crystal; space group; case; theory; computed Eg [eV]; lab value
ordered Hf0.5Ti0.5O2; #7; biaxial ε∥ = -1%, (001) plane; PBE; 2.89; Hf0.5Ti0.5O2 (orthorhombic, Pbcn): optical gap 3.42 eV (nanostructure, nanocrystalline sputtered film, allowed indirect transition, optical transmission)
cubic perovskite cesium cadmium chloride; -; -; PBE0@PBE; 3.89; CsCdCl3 (P63/mmc): optical gap 4.75 eV (optical absorption)